Simulation summary

At the CAM-B3LYP level, Mg$_{2}$Zn$_{3}$STe$_{4}$ (space group R3m) (+1.5% biaxial strain in the (11-20) plane, other dimensions held) shows a calculated smallest direct gap of 4.417 eV. At the HSE level, In$_{3}$AlSbAs$_{3}$ (space group Pmm2) (on the lattice of In3AlSbP3) shows a calculated smallest direct gap of 1.126 eV. According to HSE, Ti$_{2}$Ru$_{3}$Sn (space group P$\bar{3}$m1) has a calculated smallest direct gap of 1.346 eV and a hole mass (harmonic mean over directions) of 0.321 m_e. At the r2SCAN+D3(BJ)-ATM level, Sn3GeO8 (space group P-4m2) (at 10 GPa) shows a calculated smallest direct gap of 2.980 eV. At the GGA-PBEsol level, Ag$_{2}$HSeI (space group P2$_{1}$/m) (on the lattice of K2HSeI) (remark: doubtful: a control may not isolate what it is meant to, or may not be quite as described) shows a calculated smallest direct gap of 1.450 eV. At the GGA-PBEsol level, CsBiSeTe (space group R3m) shows a calculated smallest direct gap of 1.273 eV. At the HSE06+D3 level, Y2CBr2 (space group R-3m) (+3.6% shear strain between [11-20] and [0001]) shows a calculated smallest direct gap of 1.700 eV, an energy relative to the unstrained cell of 0.385 meV/atom and a shear stress of 0.164 GPa. According to MS2, CaAg$_{2}$S$_{2}$ (space group I4$_{1}$/amd) (on the lattice of SrAg2S2) has a calculated smallest direct gap of 2.197 eV. According to DD-RSH-CAM, Ga2Te5 (space group Cmc21) has a calculated smallest direct gap of 1.285 eV. Experiment gives Ga2Te5 (I4/m) a smallest direct gap of 1.36 eV (film, optical absorption corrected for scattering). According to HSE, In$_{2}$GaAlAs$_{4}$ (space group Amm2) has a calculated smallest direct gap of 0.992 eV. According to HSE, Mg$_{4}$ZnO$_{5}$ (space group Immm) has a calculated smallest direct gap of 5.464 eV. According to r²SCAN, Ga$_{4}$NP$_{2}$As (space group I$\bar{4}$2m) has a calculated smallest direct gap of 1.110 eV. At the HSE level, CdGaAsS (space group R3m) (+2% biaxial strain in the (0001) plane) shows a calculated smallest direct gap of 1.266 eV. According to DD-PBE0, Sr$_{2}$SeI$_{2}$ (space group P$\bar{3}$m1) (on the lattice of Sr2TeI2) has a calculated smallest direct gap of 5.039 eV. At the GW (G0W0 from HSE06) level, AuGaSe$_{2}$ (space group C2) (on the lattice of AuInSe2) shows a calculated smallest direct gap of 1.549 eV. According to HSE, Al$_{6}$N$_{2}$P$_{3}$As (space group P3m1) has a calculated smallest direct gap of 0.200 eV.